First-principles data

Task: estimate the SevenNet-l3i5 (machine-learned potential) result for Al$_2$LaPb$_2$ in P$\bar{3}$m1.
Answer: mean atomic volume 28.9 A^3/atom

Q: What does LAK give for MoS$_2$Se$_2$V in P3m1 (remark: doubtful: it includes the strain energy of another functional's geometry)?
A: The formation enthalpy is -0.79 eV/atom.

Task: estimate the DFT (PBEsol) result for ordered AgSe$_{0.5}$Te$_{0.5}$ in R$\bar{3}$m.
Answer: formation enthalpy -0.02 eV/atom

Q: What does HSE06 hybrid DFT give for a two-dimensional crystal of BiMn$_2$PS$_6$?
A: The computed band gap is 0.00 eV.

In the lab, Ti2O3 (R-3c) shows a volume of 10.53 Å³/atom (diffraction).
Task: estimate the DFT (PBE) result for corundum-type Ti2O3 in R-3c.
Answer: mean atomic volume 10.5 A^3/atom

Task: estimate the SevenNet-0 (machine-learned potential) result for B$_2$FePd in Amm2 (remark: doubtful: it relaxed to a cell whose proportions differ from the given one's by over 8%).
Answer: isotropic shear modulus μ (Hill approximation) 36.48 GPa, aggregate Young's modulus Y (VRH) 103.3 GPa, Poisson's ratio (Voigt–Reuss–Hill average) 0.416, polycrystalline P-wave velocity 5.574 km s⁻¹, S-wave velocity of the polycrystalline material 2.108 km s⁻¹ and Θ$_D$ (elastic) 338.6 K

Task: estimate the DFT (PBEsol) result for CdCsKSe$_2$ in P$\bar{4}$m2 (lattice parameters set to CsKMgSe$_2$ values).
Answer: compression modulus 29 GPa

Task: estimate the DFT-LDA result for GeO$_8$Sc$_4$ in C2/m (remark: doubtful).
Answer: electron effective mass 2.09 mₑ